According to PET-OMAD-S (machine-learned potential), MgCd4Se5 (space group Cm, monoclinic) has a mean atomic volume of 27.7 Å3/atom.
At the MACE-MPA-0+D3(BJ) (machine-learned potential) level, Hf3SnO8 (space group I-42m, tetragonal) shows a mean atomic volume of 11.2 Å3/atom.
According to r2SCAN, rock-salt rubidium fluoride (space group Fm-3m, cubic) has a mean atomic volume of 22.4 Å3/atom. Experiment gives it a volume of 22.43 Å³/atom (diffraction).
According to SevenNet-l3i5+D3(BJ) (machine-learned potential), ReSTe (space group F-43m, cubic) has a mean atomic volume of 20.8 Å3/atom. Measurements on it find a volume of 21.11 Å³/atom (296 K, diffraction).
According to rigid-ion Morse (force field), ZrGeO4 (zirconium germanate) (space group P2_1/c, monoclinic) has a mean atomic volume of 10.2 Å3/atom. Experimentally, ZrGeO4 (I41/a) has a volume of 10.41 Å³/atom (diffraction).
At the SevenNet-l3i5 (machine-learned potential) level, HfZrGe2O8 (space group I-4m2, tetragonal) shows a mean atomic volume of 12.0 Å3/atom.
At the AM05 level, β-BaZn2As2 (space group I4/mmm) shows a mean atomic volume of 22.3 Å3/atom. When BaZn2As2 (Pnma) is measured, the volume is 23.19 Å³/atom (diffraction).
According to MACE-MPA-0 (machine-learned potential), CoGa3 (space group P4_2/mnm, tetragonal) has a mean atomic volume of 15.7 Å3/atom. In the lab, it shows a volume of 15.60 Å³/atom (diffraction).
At the MACE-MPA-0 (machine-learned potential) level, Y2O3 (yttrium oxide) (space group R-3c, rhombohedral) shows a mean atomic volume of 14.9 Å3/atom. In experiments on Y2O3 (Ia-3), the volume is 14.87 Å³/atom (diffraction).
According to PET-OMat-S (machine-learned potential), FeSb (iron monoantimonide) (space group P6_3/mmc, hexagonal) has a mean atomic volume of 17.5 Å3/atom.
According to MACE-MPA-0 (machine-learned potential), MgZnSiGeO6 (space group R3, rhombohedral) has a mean atomic volume of 9.7 Å3/atom.
At the SevenNet-l3i5 (machine-learned potential) level, LaY2LuO6 (space group P3m1, trigonal) shows a mean atomic volume of 14.3 Å3/atom.
At the PBEsol level, chalcopyrite InGaSb2 shows a mean atomic volume of 31.5 Å3/atom.
According to AM05, HfZrGeSiO8 (space group I-4, tetragonal) has a mean atomic volume of 10.1 Å3/atom.
According to MACE-MPA-0 (machine-learned potential), Ni2CuAl3 (space group Cmmm, orthorhombic) has a mean atomic volume of 12.3 Å3/atom.
At the MACE-MPA-0 (machine-learned potential) level, gamma′-TiNi3 shows a mean atomic volume of 11.8 Å3/atom. Experiment gives TiNi3 (P63/mmc) a volume of 11.67 Å³/atom (diffraction).
At the PET-OMat-S (machine-learned potential) level, LuZr (space group Cm) shows a mean atomic volume of 25.9 Å3/atom.
According to MACE-MPA-0+D3(BJ) (machine-learned potential), GaS (gallium(II) sulfide) (space group P-6m2, hexagonal) has a mean atomic volume of 22.1 Å3/atom. As measured, GaS (P63/mmc) has a volume of 21.57 Å³/atom (diffraction).
At the PBE level, TlPbBr3 (space group Pnma, orthorhombic) shows a mean atomic volume of 36.2 Å3/atom.
According to PBE, B4PN3 (space group Pm-3m) has a mean atomic volume of 7.0 Å3/atom.
According to SevenNet-0+D3(BJ) (machine-learned potential), HfZrTi2O8 (space group C222, orthorhombic) has a mean atomic volume of 13.0 Å3/atom.
At the PBEsol level, MgBe2PN (space group C2/m, monoclinic) shows a mean atomic volume of 10.7 Å3/atom.
According to rev-vdW-DF2, Ge2SeTe (space group Pmc2_1, orthorhombic) has a mean atomic volume of 26.0 Å3/atom.
At the PET-OMat-S (machine-learned potential) level, MnAs (manganese arsenide) (space group Pnma, orthorhombic) shows a mean atomic volume of 14.1 Å3/atom.
According to EAM (force field), body-centered cubic molybdenum has a mean atomic volume of 15.6 Å3/atom. Experiment gives Mo (Im-3m) a volume of 15.59 Å³/atom (diffraction).
According to PBEsol, MgSn2O5 (space group Cmcm, orthorhombic) has a mean atomic volume of 13.0 Å3/atom.
At the LDA level, LaYH6O6 (space group P-6, hexagonal) shows a mean atomic volume of 8.8 Å3/atom.
At the PBE level, TiWRu2 (space group P4/mmm, tetragonal) shows a mean atomic volume of 14.8 Å3/atom.
At the PBE level, Hf4CN2 (space group I-4m2) shows a mean atomic volume of 13.6 Å3/atom.
At the PBE level, Cu2ScInW4O16 (space group C2) shows a mean atomic volume of 11.9 Å3/atom.
According to PBEsol, TlAlPSb (space group P3m1, trigonal) has a mean atomic volume of 27.5 Å3/atom.
According to PET-OMat-S (machine-learned potential), AlIn3N2P2 (space group Cm) has a mean atomic volume of 19.1 Å3/atom.